Crystal & Symmetry & Case & Method & Remark & Result & measured \\
\hline
Ti$_5$Pt$_4$Pd intermetallic & P4/mmm & (110) slab, t$_{film}$ = 3.9 Å & GGA-PBEsol & - & work function 4.23 eV & - \\
La$_6$Ag$_5$Al intermetallic & Cmmm & - & PET-MAD-S 1.6 (machine-learned potential) & - & formation energy -0.30 eV/atom & - \\
Sc$_3$Ta$_2$NbC$_6$ (scandium tantalum niobium carbide) & C2/m & - & r2SCAN meta-GGA & - & shortest distance between two atoms 2.221 Å & - \\
Na3Ca2BiO6 & Fddd & (001) surface, 5.0 Å film & r2SCAN meta-GGA & - & electron affinity 2.10 eV & - \\
Ba2CaCu2ZnO6 & P4/mmm & (101) surface, 7.3 Å film & HSE12s & - & theoretical band gap 0.00 eV & - \\
ordered GaP$_{0.25}$As$_{0.75}$ & P-4m2 & substitutional S on the P site, 1/4 substitution & PET-OMAD-S (machine-learned potential) & - & substitution energy -0.28 eV & - \\
huanzalaite (MgWO$_4$) & - & substitutional Cu on the Mg site, 12.5% Cu doping & PBEsol+U & - & net spin moment of the cell 0.999 μB; largest spin moment on one atom 0.711 μB & - \\
Hf$_3$SnSe$_6$Te$_2$ & Cm & two-dimensional (2D) nanosheet, number of layers: 1 & rev-vdW-DF2 & doubtful & work function 5.55 eV & - \\
rutile-type SiO$_2$ (110) surface & - & t$_{film}$ = 8.9 Å & HSEsol & - & theoretical smallest direct gap 5.569 eV & bulk SiO2 (P42/mnm): optical gap 8.75 eV (single crystal, 290 K, optical absorption threshold) \\
Y2MnIr4Si3 & P-4m2 & La substituting for Y, 1 in 8 & GGA-PBEsol & not the ground state & density of states within about 0.4 eV of the Fermi level 0.603 states/eV per atom; spin polarisation near the Fermi level -9.88 %; net spin moment of the cell 6.249 μB; largest spin moment on one atom 1.739 μB & - \\
MgYAgCu intermetallic & F-43m & neutral Ag vacancy defect, 32-atom supercell & DFT-LDA & - & density of states within about 0.4 eV of the Fermi level 0.677 states/eV per atom & - \\
Cr$_5$MnRh$_6$ intermetallic & Cmmm & (010) slab, t$_{film}$ = 16.9 Å & GGA-PBEsol & not the ground state; doubtful & theoretical band gap 0.00 eV & - \\
V (001) surface & Fd-3m & t$_{film}$ = 8.0 Å & GGA-PBEsol & - & density of states within about 0.2 eV of the Fermi level 1.211 states/eV per atom & - \\
FePdSb4 & P21/c & - & PET-OMat-S (machine-learned potential) & - & formation energy -0.11 eV/atom & - \\
ScPt$_2$Ga$_7$ intermetallic & I4/mmm & neutral Ga vacancy defect (4-fold site), 30-atom supercell & optPBE-vdW & - & density of states within about 0.4 eV of the Fermi level 0.345 states/eV per atom & - \\
Pb$_3$Sn$_2$SeTe$_4$ & I4/mmm & - & HISS & - & theoretical band gap 0.44 eV & - \\